Calculated properties

formula & space group & system & functional & result & measured \\
\hline
CuCr2Se4 & Fd-3m & - & LDA & density of states within about 0.4 eV of the Fermi energy 0.348 states/eV per atom; DOS spin polarization near E_F 68.38 %; largest atomic spin magnetic moment 3.064 Bohr magnetons & ordered moment = 2.81 μB (for Cr, neutron diffraction) \\
Ba3Sr2CaPd3Ag3 & C2 & +2% biaxial strain in the (100) plane, other dimensions held & r2SCAN & density of states within about 0.4 eV of the Fermi energy 0.487 states/eV per atom; energy relative to the unstrained structure 5.528 meV atom⁻¹; mean in-plane stress (negative in compression) 1.355 GPa & - \\